Relaxed structures from a DFT study of Pt on Al's site in AlSb (F-43m)

They can include metastable forms and reference structures, such as a clean host or a free molecule. Learned potentials proposed many of the starting structures, and made any amorphous part.

A periodic cell (Al63PtSb64, charge -2, atomic moments summing to 0.6 μB), relaxed in r2SCAN+rVV10:
128
Lattice="-12.3163 0 12.3163 0 12.3163 12.3163 -12.3163 12.3163 0" pbc="T T T"
Sb -4.61 4.611 4.614
Sb -7.697 7.687 4.618
Sb -10.771 10.772 4.594
Sb -13.838 13.855 4.583
Al -9.241 9.245 6.148
Al -12.308 12.313 6.129
Al -15.382 15.37 6.138
Al -6.157 6.146 6.158
Al -12.322 6.162 6.158
Sb -7.703 4.611 7.704
Sb -10.768 7.697 7.698
Sb -4.618 7.687 7.699
Sb -13.849 10.781 7.687
Sb -7.686 10.773 7.693
Sb -16.941 13.856 7.697
Sb -10.772 13.854 7.685
Sb -13.856 16.922 7.687
Al -15.399 6.167 9.232
Al -12.315 9.236 9.233
Al -6.141 9.246 9.248
Al -15.401 12.306 9.232
Al -9.226 12.319 9.229
Al -12.311 15.389 9.233
Al -15.395 18.456 9.239
Al -9.247 6.146 9.254
Al -18.5 15.37 9.254
Al -12.295 21.563 9.267
Sb -10.779 4.598 10.781
Sb -13.85 7.699 10.783
Sb -7.689 7.696 10.776
Sb -16.947 10.78 10.782
Sb -10.768 10.778 10.774
Sb -4.586 10.777 10.774
Sb -13.858 13.847 10.774
Sb -20.057 13.855 10.795
Sb -7.681 13.854 10.773
Sb -16.947 16.921 10.777
Sb -10.778 16.933 10.781
Sb -13.867 20.004 10.765
Pt -12.32 0.084 12.318
Al -12.315 6.138 12.317
Al -15.401 9.235 12.316
Al -9.227 9.237 12.319
Al -18.507 12.313 12.322
Al -12.314 12.311 12.319
Al -6.124 12.314 12.311
Al -15.401 15.387 12.321
Al -9.227 15.392 12.311
Al -18.467 18.478 12.328
Al -12.317 18.486 12.317
Al -15.357 21.567 12.342
Al -9.278 21.569 12.292
Al -21.585 15.384 12.381
Sb -10.779 7.7 13.849
Sb -23.12 13.826 13.842
Sb -4.573 13.854 13.838
Sb -13.736 23.098 13.753
Sb -13.85 4.597 13.853
Sb -16.939 7.695 13.861
Sb -20.046 10.776 13.859
Sb -13.86 10.777 13.863
Sb -7.684 10.782 13.854
Sb -16.95 13.853 13.86
Sb -10.769 13.854 13.858
Sb -13.854 16.93 13.854
Sb -7.682 16.925 13.856
Sb -20.009 16.954 13.857
Sb -16.927 20.019 13.851
Sb -10.769 20.007 13.868
Al -15.308 24.59 15.314
Al -15.381 6.146 15.382
Al -18.49 9.246 15.385
Al -12.313 9.234 15.402
Al -15.405 12.319 15.405
Al -9.23 12.31 15.401
Al -21.577 12.367 15.376
Al -24.572 15.39 15.374
Al -18.488 15.402 15.404
Al -12.318 15.39 15.402
Al -6.13 15.372 15.378
Al -21.548 18.484 15.402
Al -15.392 18.481 15.398
Al -9.238 18.458 15.392
Al -18.457 21.556 15.396
Al -12.341 21.559 15.372
Sb -13.859 7.694 16.94
Sb -16.944 10.771 16.941
Sb -10.78 10.783 16.946
Sb -20.009 13.85 16.942
Sb -13.859 13.854 16.948
Sb -7.69 13.859 16.936
Sb -16.935 16.943 16.932
Sb -10.775 16.926 16.947
Sb -23.091 16.957 16.944
Sb -20.01 20.033 16.938
Sb -13.85 20.014 16.942
Sb -16.909 23.116 16.911
Al -15.388 9.245 18.486
Al -18.474 12.336 18.474
Al -12.322 12.314 18.504
Al -21.544 15.404 18.465
Al -15.401 15.406 18.484
Al -9.25 15.373 18.495
Al -24.623 18.479 18.482
Al -18.474 18.483 18.474
Al -21.554 21.557 18.489
Al -15.397 21.557 18.464
Al -18.475 24.623 18.474
Sb -13.861 10.774 20.039
Sb -16.94 13.854 20.004
Sb -10.792 13.856 20.049
Sb -20.013 16.943 20.017
Sb -13.855 16.955 20.008
Sb -23.098 20.019 20.019
Sb -16.939 20.032 20.013
Sb -20.039 23.115 20.039
Al -18.459 15.404 21.545
Al -15.373 12.37 21.571
Al -12.375 15.389 21.577
Al -21.553 18.481 21.555
Al -18.491 21.556 21.555
Al -21.64 24.591 21.635
Sb -13.829 13.826 23.106
Sb -16.937 16.954 23.094
Sb -20.021 20.02 23.102
Sb -23.213 23.103 23.199
Al -15.361 15.384 24.569
Al -18.478 18.48 24.621

A periodic cell (Al63PtSb64, atomic moments summing to 0.5 μB), relaxed in r2SCAN+rVV10:
128
Lattice="-12.3163 0 12.3163 0 12.3163 12.3163 -12.3163 12.3163 0" pbc="T T T"
Al -9.266 9.276 0.028
Al -3.008 0.038 3.014
Al -3.062 6.119 3.062
Al -6.149 9.214 3.078
Al -12.287 9.265 3.069
Al -9.174 12.318 3.15
Sb -4.613 4.601 4.614
Sb -7.694 7.683 4.623
Sb -10.754 10.773 4.641
Sb -13.829 13.861 4.618
Al -3.083 9.214 6.142
Al -6.157 0.026 6.159
Al -6.159 6.138 6.157
Al -12.323 6.169 6.152
Al -9.236 9.213 6.173
Al -15.388 9.259 6.156
Al -12.3 12.315 6.165
Al -6.158 12.305 6.159
Al -15.384 15.391 6.157
Sb -7.703 4.601 7.701
Sb -10.778 7.677 7.714
Sb -4.624 7.683 7.692
Sb -13.846 10.783 7.707
Sb -7.697 10.763 7.699
Sb -16.926 13.859 7.709
Sb -10.765 13.863 7.704
Sb -13.846 16.934 7.696
Al -12.316 9.228 9.242
Al -6.168 9.215 9.238
Al -18.481 9.261 9.246
Al -15.385 12.319 9.249
Al -9.234 12.308 9.237
Al -12.306 15.402 9.242
Al -15.403 18.459 9.232
Al -9.309 0.038 9.303
Al -9.254 6.118 9.253
Al -0.031 9.27 9.252
Al -18.481 15.389 9.25
Sb -10.795 4.571 10.792
Sb -13.852 7.687 10.781
Sb -7.712 7.678 10.776
Sb -16.928 10.783 10.788
Sb -10.776 10.77 10.779
Sb -4.631 10.777 10.754
Sb -20.022 13.858 10.806
Sb -13.848 13.867 10.785
Sb -7.7 13.863 10.767
Sb -16.94 16.932 10.787
Sb -10.774 16.955 10.776
Sb -13.867 20.005 10.762
Pt -12.324 0.173 12.31
Al -12.316 6.137 12.317
Al -18.48 6.169 12.31
Al -6.151 6.17 12.322
Al -15.392 9.227 12.316
Al -9.24 9.226 12.317
Al -3.046 9.28 12.287
Al -18.472 12.314 12.333
Al -12.315 12.313 12.318
Al -6.161 12.315 12.3
Al -15.392 15.401 12.326
Al -9.239 15.402 12.308
Al -12.315 18.492 12.318
Al -21.576 15.368 12.364
Sb -13.839 4.57 13.84
Sb -7.705 10.782 13.845
Sb -10.783 13.868 13.85
Sb -4.609 13.858 13.826
Sb -7.691 16.933 13.846
Sb -16.917 20.053 13.849
Sb -13.72 23.136 13.751
Sb -16.92 7.678 13.856
Sb -10.779 7.686 13.854
Sb -20.002 10.776 13.88
Sb -13.855 10.77 13.855
Sb -23.051 13.748 13.918
Sb -16.931 13.862 13.867
Sb -20.011 16.943 13.869
Sb -13.857 16.954 13.858
Sb -10.764 20.007 13.871
Al -12.316 9.228 15.391
Al -6.149 9.264 15.389
Al -15.398 12.308 15.397
Al -9.246 12.318 15.384
Al -24.586 15.377 15.388
Al -18.465 15.407 15.406
Al -12.326 15.402 15.393
Al -6.151 15.389 15.381
Al -21.541 18.491 15.408
Al -15.392 18.502 15.392
Al -9.231 18.458 15.4
Sb -13.855 7.678 16.919
Sb -16.938 10.763 16.933
Sb -10.786 10.782 16.927
Sb -13.867 13.863 16.93
Sb -7.704 13.858 16.923
Sb -23.078 16.947 16.944
Sb -10.786 16.934 16.939
Sb -16.931 16.965 16.933
Sb -20.005 20.047 16.94
Sb -13.852 20.044 16.926
Sb -16.898 23.122 16.904
Sb -19.976 13.877 16.974
Al -12.311 6.169 18.481
Al -9.243 9.261 18.48
Al -12.332 12.315 18.467
Al -21.542 15.408 18.487
Al -15.405 15.407 18.466
Al -9.248 15.389 18.475
Al -18.473 18.498 18.477
Sb -13.881 10.774 19.991
Sb -16.972 13.874 19.976
Sb -10.805 13.861 20.015
Sb -13.87 16.949 20.004
Sb -20.014 16.964 20.02
Sb -23.097 20.046 20.025
Sb -16.939 20.044 20.014
Sb -20.048 23.123 20.048
Al -15.457 12.321 21.485
Al -18.479 15.406 21.546
Al -15.403 18.488 21.545
Al -12.365 15.381 21.557
Al -21.555 18.502 21.559
Sb -13.902 13.765 23.025
Sb -16.938 16.945 23.082
Sb -20.029 20.05 23.101
Sb -23.22 23.137 23.207
Al -15.375 15.371 24.582

A periodic cell (Al63PtSb64, charge +1), relaxed in r2SCAN+rVV10 with forces of up to 0.14 eV/Å left:
128
Lattice="-12.3163 0 12.3163 0 12.3163 12.3163 -12.3163 12.3163 0" pbc="T T T"
Pt -0.028 0.057 0.033
Al -9.269 9.286 0.028
Al -3.074 6.121 3.071
Al -12.311 9.246 3.083
Al -6.147 9.206 3.08
Al -15.389 12.314 3.077
Al -9.217 12.286 3.107
Al -12.312 15.369 3.082
Sb -4.617 4.596 4.616
Sb -7.696 7.683 4.622
Sb -10.778 10.772 4.637
Sb -13.844 13.837 4.623
Al -3.084 9.204 6.138
Al -6.165 0.01 6.164
Al -6.156 6.135 6.155
Al -15.401 9.244 6.173
Al -9.234 9.214 6.169
Al -12.312 12.312 6.178
Al -6.157 12.278 6.159
Al -15.387 15.384 6.159
Al -9.235 15.395 6.178
Al -12.319 18.473 6.171
Sb -7.697 4.6 7.697
Sb -10.779 7.68 7.705
Sb -4.622 7.684 7.695
Sb -13.852 10.77 7.712
Sb -7.703 10.764 7.705
Sb -16.923 13.846 7.703
Sb -10.775 13.856 7.711
Sb -13.851 16.927 7.707
Al -9.246 0.036 9.243
Al -9.238 6.133 9.239
Al -3.076 6.156 9.234
Al -12.317 9.221 9.245
Al -6.163 9.216 9.236
Al -15.389 12.31 9.25
Al -9.242 12.307 9.243
Al -3.1 12.28 9.209
Al -18.457 15.394 9.234
Al -6.174 15.394 9.238
Al -18.483 9.25 9.251
Al -0.03 9.276 9.254
Al -12.313 15.394 9.25
Sb -10.779 4.593 10.78
Sb -13.856 7.679 10.78
Sb -7.702 7.681 10.778
Sb -16.925 10.768 10.787
Sb -10.779 10.764 10.779
Sb -4.628 10.773 10.778
Sb -19.993 13.855 10.782
Sb -13.852 13.852 10.786
Sb -7.71 13.855 10.774
Sb -16.925 16.937 10.783
Sb -10.778 16.948 10.778
Sb -13.858 20.025 10.78
Al -12.318 6.135 12.316
Al -15.394 9.217 12.32
Al -9.244 9.22 12.315
Al -3.073 9.251 12.315
Al -18.458 12.312 12.323
Al -12.318 12.302 12.317
Al -6.174 12.311 12.31
Al -21.542 15.38 12.315
Al -15.388 15.396 12.32
Al -9.25 15.393 12.312
Al -3.065 15.355 12.312
Al -18.469 18.475 12.316
Al -12.316 18.483 12.315
Al -6.172 18.473 12.317
Sb -13.846 4.58 13.848
Sb -7.71 10.769 13.848
Sb -23.085 13.814 13.843
Sb -4.619 13.835 13.844
Sb -10.787 13.853 13.85
Sb -7.705 16.925 13.849
Sb -13.815 23.134 13.824
Sb -16.929 7.671 13.855
Sb -10.781 7.678 13.853
Sb -19.996 10.776 13.868
Sb -13.856 10.76 13.854
Sb -16.922 13.855 13.859
Sb -20.007 16.936 13.872
Sb -13.855 16.946 13.853
Sb -16.932 20.025 13.868
Sb -10.782 20.026 13.858
Al -12.321 9.217 15.391
Al -6.168 9.247 15.399
Al -15.391 12.303 15.39
Al -9.247 12.311 15.385
Al -18.463 15.387 15.398
Al -12.321 15.396 15.386
Al -6.155 15.384 15.384
Al -21.556 18.475 15.404
Al -15.393 18.477 15.395
Al -9.232 18.472 15.389
Sb -13.855 7.668 16.925
Sb -16.932 10.761 16.927
Sb -10.787 10.77 16.921
Sb -7.7 13.847 16.919
Sb -13.859 13.855 16.921
Sb -23.083 16.929 16.947
Sb -16.939 16.943 16.937
Sb -10.782 16.937 16.922
Sb -20.022 20.025 16.947
Sb -13.869 20.024 16.937
Sb -16.94 23.094 16.944
Sb -20.002 13.867 16.955
Al -9.251 9.252 18.48
Al -12.321 12.313 18.455
Al -15.397 15.389 18.46
Al -9.231 15.395 18.452
Al -18.479 18.482 18.477
Al -12.312 18.473 18.468
Sb -13.868 10.769 19.984
Sb -16.95 13.867 20.003
Sb -10.779 13.857 19.988
Sb -13.872 16.938 20.004
Sb -20.02 16.957 20.024
Sb -23.104 20.042 20.034
Sb -16.95 20.02 20.025
Sb -20.028 23.1 20.027
Al -12.308 15.386 21.532
Al -21.564 18.498 21.563
Al -15.405 18.472 21.557
Sb -13.822 13.8 23.068
Sb -16.94 16.921 23.089
Sb -20.041 20.047 23.105
Sb -23.169 23.207 23.145

A periodic cell (Al63PtSb64, charge -1), relaxed in r2SCAN+rVV10:
128
Lattice="-12.3163 0 12.3163 0 12.3163 12.3163 -12.3163 12.3163 0" pbc="T T T"
Al -15.269 12.287 3.032
Al -3.095 6.168 3.07
Al -12.283 9.167 3.145
Al -6.212 9.256 3.062
Al -9.333 12.355 3.057
Sb -4.61 4.605 4.617
Sb -7.697 7.679 4.623
Sb -10.757 10.755 4.649
Sb -13.846 13.873 4.639
Al -3.101 9.238 6.146
Al -6.157 6.137 6.161
Al -12.3 6.169 6.156
Al -0.012 6.165 6.161
Al -9.209 9.232 6.182
Al -15.396 9.253 6.158
Al -12.303 12.318 6.157
Al -15.409 15.376 6.175
Sb -7.704 4.605 7.706
Sb -10.763 7.7 7.714
Sb -4.614 7.678 7.697
Sb -13.852 10.789 7.702
Sb -7.665 10.774 7.717
Sb -16.96 13.852 7.722
Sb -10.759 13.857 7.698
Sb -13.857 16.92 7.699
Al -12.321 3.162 9.166
Al -15.409 6.187 9.235
Al -12.313 9.248 9.241
Al -0.014 9.169 9.173
Al -15.407 12.312 9.246
Al -9.215 12.323 9.239
Al -12.312 15.385 9.238
Al -15.411 18.44 9.244
Al -9.232 18.476 9.242
Al -9.219 6.165 9.254
Al -6.099 9.255 9.26
Al -18.532 15.358 9.273
Sb -10.784 4.641 10.77
Sb -13.861 7.716 10.781
Sb -7.667 7.715 10.777
Sb -16.96 10.787 10.79
Sb -10.762 10.787 10.778
Sb -4.527 10.794 10.786
Sb -20.108 13.836 10.809
Sb -13.857 13.848 10.781
Sb -7.665 13.852 10.779
Sb -16.962 16.908 10.782
Sb -10.767 16.921 10.776
Sb -13.854 19.976 10.761
Pt -12.321 0.022 12.31
Al -15.291 3.062 12.27
Al -12.316 6.175 12.319
Al -15.409 9.249 12.322
Al -9.218 9.247 12.316
Al -18.528 12.315 12.326
Al -12.31 12.317 12.323
Al -6.102 12.316 12.311
Al -15.407 15.383 12.321
Al -9.219 15.385 12.312
Al -18.465 18.481 12.33
Al -12.314 18.457 12.318
Al -15.269 21.596 12.337
Al -9.348 21.583 12.29
Al -9.352 3.047 12.362
Sb -20.101 10.789 13.848
Sb -7.669 10.788 13.847
Sb -4.522 13.839 13.827
Sb -20.041 16.931 13.844
Sb -16.888 20.045 13.834
Sb -13.851 4.644 13.867
Sb -16.96 7.717 13.861
Sb -10.769 7.716 13.856
Sb -13.863 10.787 13.863
Sb -23.29 13.876 13.899
Sb -16.964 13.852 13.854
Sb -10.765 13.855 13.86
Sb -13.86 16.92 13.857
Sb -7.662 16.905 13.853
Sb -10.766 19.971 13.873
Sb -13.634 23.071 13.879
Al -9.22 6.184 15.399
Al -12.317 9.245 15.4
Al -15.415 12.324 15.397
Al -9.219 12.314 15.393
Al -18.498 15.406 15.392
Al -12.318 15.387 15.4
Al -6.098 15.356 15.367
Al -9.214 18.435 15.394
Al -15.395 18.478 15.389
Al -18.431 21.574 15.385
Al -12.317 3.161 15.469
Sb -13.87 7.701 16.929
Sb -16.962 10.775 16.922
Sb -10.775 10.789 16.934
Sb -20.037 13.855 16.921
Sb -13.87 13.858 16.939
Sb -7.668 13.853 16.921
Sb -16.952 16.947 16.922
Sb -10.77 16.919 16.942
Sb -19.989 20.049 16.924
Sb -16.891 23.125 16.911
Sb -23.063 16.986 16.973
Sb -13.868 19.991 16.962
Al -9.229 9.251 18.473
Al -18.475 12.331 18.475
Al -12.326 12.319 18.478
Al -21.538 15.411 18.484
Al -15.409 15.414 18.466
Al -9.225 15.372 18.47
Al -18.472 18.497 18.475
Al -18.471 24.617 18.478
Sb -13.866 10.762 19.996
Sb -16.911 13.856 20.025
Sb -10.789 13.868 20.008
Sb -19.993 16.944 20.025
Sb -13.882 16.991 19.974
Sb -23.074 19.989 19.982
Sb -16.952 20.051 20.021
Sb -20.051 23.121 20.039
Al -9.359 12.278 21.605
Al -15.298 12.364 21.578
Al -18.448 15.407 21.558
Al -18.511 21.57 21.564
Sb -13.676 13.894 23.061
Sb -16.91 16.939 23.106
Sb -20.049 20.036 23.114
Sb -23.296 23.06 23.083
Al -18.478 18.483 24.624

A periodic cell (Al63PtSb64, charge -3), relaxed in r2SCAN+rVV10:
128
Lattice="-12.3163 0 12.3163 0 12.3163 12.3163 -12.3163 12.3163 0" pbc="T T T"
Sb -4.616 4.632 4.616
Sb -7.702 7.712 4.611
Sb -10.786 10.783 4.577
Sb -13.86 13.857 4.584
Al -9.257 9.263 6.136
Al -12.322 12.317 6.122
Al -15.379 15.391 6.141
Al -6.158 6.175 6.157
Sb -7.698 4.63 7.698
Sb -10.771 7.697 7.686
Sb -4.612 7.711 7.702
Sb -13.859 10.777 7.684
Sb -7.694 10.776 7.692
Sb -16.939 13.871 7.69
Sb -10.782 13.853 7.684
Sb -13.86 16.949 7.695
Al -12.323 9.229 9.228
Al -15.403 12.316 9.227
Al -9.231 12.324 9.23
Al -12.309 15.407 9.228
Al -9.255 6.149 9.254
Al -6.137 9.264 9.255
Al -18.489 15.39 9.252
Al -15.372 18.506 9.257
Sb -10.775 4.581 10.777
Sb -13.853 7.682 10.777
Sb -7.687 7.699 10.768
Sb -16.946 10.779 10.772
Sb -10.772 10.77 10.771
Sb -4.578 10.782 10.786
Sb -20.046 13.857 10.772
Sb -13.858 13.865 10.771
Sb -7.685 13.852 10.782
Sb -16.934 16.949 10.769
Sb -10.777 16.951 10.776
Sb -13.847 20.063 10.784
Al -12.315 6.12 12.316
Al -15.403 9.23 12.306
Al -9.229 9.23 12.323
Al -18.509 12.317 12.31
Al -12.314 12.318 12.313
Al -6.122 12.317 12.322
Al -15.402 15.406 12.32
Al -9.229 15.407 12.309
Al -18.475 18.475 12.332
Al -12.315 18.513 12.315
Pt -12.314 24.62 12.314
Al -21.594 15.35 12.379
Al -15.357 21.594 12.393
Sb -20.055 10.783 13.845
Sb -23.158 13.792 13.789
Sb -16.945 13.852 13.848
Sb -20.012 16.93 13.84
Sb -10.784 20.063 13.847
Sb -13.8 23.158 13.799
Sb -13.856 4.586 13.856
Sb -16.946 7.702 13.86
Sb -10.777 7.682 13.854
Sb -13.856 10.769 13.854
Sb -7.685 10.778 13.858
Sb -10.772 13.866 13.857
Sb -4.584 13.857 13.86
Sb -13.853 16.95 13.852
Sb -7.696 16.949 13.86
Sb -16.94 20.008 13.851
Al -21.599 12.384 15.349
Al -15.378 6.153 15.376
Al -12.307 9.231 15.402
Al -18.494 9.268 15.376
Al -15.397 12.322 15.397
Al -9.228 12.317 15.402
Al -24.57 15.35 15.351
Al -18.487 15.396 15.397
Al -12.321 15.406 15.402
Al -6.141 15.391 15.379
Al -21.55 18.451 15.397
Al -15.405 18.481 15.404
Al -9.258 18.506 15.372
Al -18.466 21.543 15.406
Al -12.393 21.595 15.356
Al -15.362 24.564 15.362
Sb -13.863 7.703 16.944
Sb -16.938 10.781 16.939
Sb -10.772 10.779 16.946
Sb -20.015 13.844 16.932
Sb -13.848 13.851 16.945
Sb -7.69 13.871 16.939
Sb -23.108 16.93 16.933
Sb -16.932 16.92 16.933
Sb -10.769 16.948 16.933
Sb -20.017 20.002 16.931
Sb -13.85 20.006 16.938
Sb -16.939 23.098 16.939
Al -15.376 9.268 18.495
Al -18.475 12.338 18.475
Al -12.31 12.316 18.509
Al -21.551 15.397 18.458
Al -15.397 15.394 18.488
Al -9.252 15.39 18.49
Al -24.614 18.477 18.471
Al -18.475 18.461 18.474
Al -12.333 18.472 18.474
Al -21.542 21.544 18.482
Al -15.405 21.541 18.464
Al -18.472 24.621 18.472
Sb -16.933 13.843 20.016
Sb -10.771 13.856 20.046
Sb -20.016 16.921 20.015
Sb -13.841 16.929 20.012
Sb -23.097 20.011 20.007
Sb -16.93 20.001 20.015
Sb -20.006 23.1 20.006
Sb -13.846 10.784 20.056
Al -21.543 18.484 21.542
Al -15.397 18.451 21.55
Al -18.48 21.543 21.54
Al -15.35 12.384 21.6
Al -12.378 15.35 21.594
Al -18.46 15.397 21.551
Al -24.555 21.595 21.592
Al -21.584 24.564 21.585
Sb -16.934 16.929 23.107
Sb -20.006 20.011 23.095
Sb -23.146 23.159 23.147
Sb -13.789 13.793 23.158
Al -15.352 15.35 24.57
Al -18.472 18.475 24.613
Al -21.591 21.594 24.554

A periodic cell (Al63PtSb64, charge -2, atomic moments summing to 0.5 μB), relaxed in r2SCAN+rVV10:
128
Lattice="-12.3163 0 12.3163 0 12.3163 12.3163 -12.3163 12.3163 0" pbc="T T T"
Al -6.176 9.245 3.07
Sb -4.609 4.609 4.613
Sb -7.697 7.685 4.618
Sb -10.768 10.775 4.593
Sb -13.839 13.854 4.582
Al -9.239 9.245 6.146
Al -12.309 12.314 6.129
Al -15.383 15.367 6.139
Al -6.157 6.143 6.157
Al -12.32 6.164 6.158
Al -3.073 9.243 6.17
Sb -7.703 4.609 7.704
Sb -10.763 7.695 7.698
Sb -4.616 7.683 7.698
Sb -13.85 10.782 7.687
Sb -7.686 10.77 7.694
Sb -16.947 13.854 7.694
Sb -10.772 13.854 7.683
Sb -13.856 16.921 7.686
Al -15.403 6.17 9.232
Al -12.314 9.238 9.231
Al -6.138 9.244 9.245
Al -15.404 12.309 9.231
Al -9.225 12.322 9.227
Al -12.311 15.39 9.232
Al -15.393 18.454 9.239
Al -9.247 6.143 9.257
Al -18.502 15.368 9.255
Sb -10.784 4.593 10.785
Sb -13.852 7.702 10.781
Sb -7.684 7.694 10.773
Sb -16.95 10.779 10.781
Sb -10.764 10.778 10.772
Sb -4.587 10.779 10.771
Sb -20.062 13.849 10.794
Sb -13.857 13.846 10.774
Sb -7.68 13.854 10.773
Sb -16.949 16.921 10.776
Sb -10.777 16.931 10.781
Sb -13.864 20.002 10.767
Pt -12.311 0.091 12.308
Al -12.315 6.144 12.317
Al -15.405 9.236 12.318
Al -9.223 9.236 12.318
Al -18.508 12.313 12.322
Al -12.313 12.31 12.321
Al -6.125 12.316 12.312
Al -15.403 15.387 12.319
Al -9.225 15.392 12.311
Al -18.465 18.478 12.331
Al -12.317 18.482 12.319
Al -15.348 21.577 12.338
Al -9.279 21.569 12.29
Al -21.593 15.375 12.382
Sb -13.729 23.114 13.748
Sb -13.848 4.595 13.849
Sb -4.571 13.852 13.837
Sb -16.918 20.025 13.846
Sb -16.94 7.693 13.865
Sb -10.777 7.702 13.851
Sb -20.046 10.775 13.86
Sb -13.862 10.776 13.867
Sb -7.681 10.781 13.853
Sb -23.127 13.824 13.856
Sb -16.951 13.852 13.858
Sb -10.766 13.852 13.859
Sb -20.012 16.948 13.856
Sb -13.854 16.926 13.856
Sb -7.681 16.924 13.857
Sb -10.768 20.003 13.867
Al -15.307 24.587 15.313
Al -15.379 6.143 15.381
Al -12.315 9.234 15.406
Al -15.407 12.32 15.406
Al -9.226 12.309 15.404
Al -21.57 12.37 15.382
Al -24.573 15.393 15.379
Al -18.483 15.406 15.403
Al -12.318 15.388 15.404
Al -6.128 15.371 15.378
Al -21.546 18.485 15.402
Al -15.391 18.482 15.395
Al -9.238 18.456 15.393
Al -18.454 21.558 15.398
Al -12.337 21.565 15.366
Sb -13.862 7.691 16.942
Sb -16.943 10.767 16.94
Sb -10.779 10.781 16.948
Sb -20.004 13.857 16.947
Sb -13.859 13.853 16.949
Sb -7.684 13.858 16.938
Sb -16.936 16.948 16.932
Sb -10.774 16.922 16.948
Sb -23.089 16.957 16.946
Sb -20.011 20.036 16.938
Sb -13.846 20.018 16.935
Sb -16.907 23.118 16.908
Al -18.473 12.329 18.474
Al -12.323 12.312 18.505
Al -21.544 15.409 18.469
Al -15.402 15.41 18.479
Al -9.248 15.368 18.495
Al -24.622 18.479 18.483
Al -18.476 18.488 18.476
Al -21.553 21.56 18.494
Al -15.398 21.561 18.459
Al -18.476 24.612 18.474
Sb -13.864 10.774 20.04
Sb -16.943 13.86 20
Sb -20.015 16.948 20.018
Sb -13.857 16.953 20.008
Sb -23.102 20.018 20.021
Sb -16.94 20.037 20.013
Sb -20.043 23.119 20.042
Sb -10.793 13.852 20.051
Al -18.465 15.409 21.545
Al -15.379 12.372 21.565
Al -12.376 15.384 21.579
Al -21.556 18.484 21.557
Al -24.611 21.564 21.583
Al -18.497 21.559 21.553
Al -21.645 24.583 21.637
Sb -13.84 13.826 23.107
Sb -16.941 16.953 23.092
Sb -20.024 20.02 23.104
Sb -23.214 23.097 23.198
Al -15.364 15.386 24.569
Al -18.479 18.482 24.621

A periodic cell (Al63PtSb64, atomic moments summing to 0.5 μB), relaxed in r2SCAN+rVV10:
128
Lattice="-12.3163 0 12.3163 0 12.3163 12.3163 -12.3163 12.3163 0" pbc="T T T"
Al -3.059 0.019 3.064
Al -3.071 6.132 3.07
Al -6.155 9.218 3.08
Al -12.294 9.279 3.057
Al -9.202 12.312 3.115
Sb -4.615 4.604 4.619
Sb -7.698 7.682 4.622
Sb -10.761 10.778 4.636
Sb -13.846 13.86 4.628
Al -3.082 9.218 6.149
Al -6.159 0.012 6.159
Al -6.158 6.139 6.159
Al -12.316 6.166 6.154
Al -9.233 9.219 6.168
Al -15.388 9.259 6.157
Al -12.306 12.321 6.166
Al -6.159 12.304 6.159
Al -15.389 15.393 6.167
Sb -7.703 4.603 7.701
Sb -10.777 7.685 7.709
Sb -4.62 7.682 7.697
Sb -13.846 10.785 7.708
Sb -7.696 10.765 7.701
Sb -16.934 13.857 7.708
Sb -10.767 13.86 7.705
Sb -13.847 16.935 7.704
Al -9.247 6.131 9.247
Al -15.401 6.167 9.232
Al -12.317 9.231 9.244
Al -6.162 9.219 9.236
Al -18.475 9.256 9.24
Al -15.39 12.321 9.248
Al -9.235 12.309 9.239
Al -18.48 15.389 9.249
Al -12.307 15.4 9.244
Al -15.393 18.47 9.242
Sb -10.789 4.588 10.788
Sb -13.854 7.687 10.78
Sb -7.705 7.683 10.777
Sb -16.93 10.784 10.789
Sb -10.775 10.771 10.781
Sb -4.627 10.778 10.76
Sb -20.022 13.849 10.789
Sb -13.849 13.863 10.784
Sb -7.699 13.862 10.767
Sb -16.938 16.934 10.786
Sb -10.774 16.952 10.777
Sb -13.851 20.028 10.77
Pt -12.323 0.09 12.328
Al -12.319 6.142 12.32
Al -18.481 6.169 12.311
Al -15.394 9.229 12.317
Al -9.237 9.229 12.319
Al -21.574 9.281 12.314
Al -3.048 9.283 12.297
Al -18.475 12.318 12.33
Al -12.316 12.314 12.319
Al -6.157 12.322 12.305
Al -21.573 15.362 12.337
Al -15.393 15.399 12.324
Al -9.237 15.402 12.308
Al -18.47 18.481 12.322
Al -12.314 18.492 12.316
Sb -13.848 4.588 13.85
Sb -7.7 10.785 13.844
Sb -10.78 13.866 13.849
Sb -4.617 13.858 13.843
Sb -7.695 16.935 13.849
Sb -16.919 20.048 13.847
Sb -13.798 23.176 13.806
Sb -16.927 7.684 13.858
Sb -10.777 7.687 13.854
Sb -20.008 10.774 13.87
Sb -13.854 10.769 13.856
Sb -23.092 13.786 13.886
Sb -16.931 13.859 13.865
Sb -20.016 16.933 13.865
Sb -13.855 16.951 13.853
Sb -10.769 20.028 13.854
Al -12.315 9.229 15.394
Al -6.153 9.26 15.389
Al -15.398 12.306 15.396
Al -9.242 12.321 15.386
Al -24.611 15.378 15.396
Al -18.466 15.404 15.401
Al -12.324 15.4 15.39
Al -6.155 15.392 15.387
Al -21.549 18.481 15.402
Al -15.388 18.501 15.387
Al -9.238 18.469 15.392
Sb -13.856 7.683 16.926
Sb -16.938 10.764 16.934
Sb -10.784 10.784 16.926
Sb -13.865 13.859 16.926
Sb -7.701 13.858 16.926
Sb -23.086 16.943 16.943
Sb -10.784 16.933 16.934
Sb -16.931 16.962 16.929
Sb -20.009 20.034 16.931
Sb -13.849 20.045 16.922
Sb -16.926 23.111 16.929
Sb -19.994 13.874 16.956
Al -12.313 6.167 18.482
Al -9.239 9.255 18.472
Al -12.327 12.318 18.467
Al -21.549 15.407 18.485
Al -15.4 15.405 18.461
Al -9.245 15.388 18.473
Al -18.473 18.495 18.473
Sb -13.868 10.772 19.998
Sb -16.953 13.874 19.992
Sb -10.789 13.851 20.013
Sb -13.866 16.936 20.011
Sb -20.014 16.96 20.017
Sb -23.095 20.04 20.02
Sb -16.933 20.035 20.011
Sb -20.022 23.108 20.02
Al -15.425 12.31 21.511
Al -18.479 15.408 21.548
Al -12.316 9.275 21.565
Al -9.261 12.318 21.572
Al -12.334 15.366 21.564
Al -21.556 18.5 21.556
Sb -13.874 13.78 23.083
Sb -16.938 16.943 23.088
Sb -20.023 20.043 23.097
Sb -23.162 23.169 23.151
Al -15.384 15.374 24.607
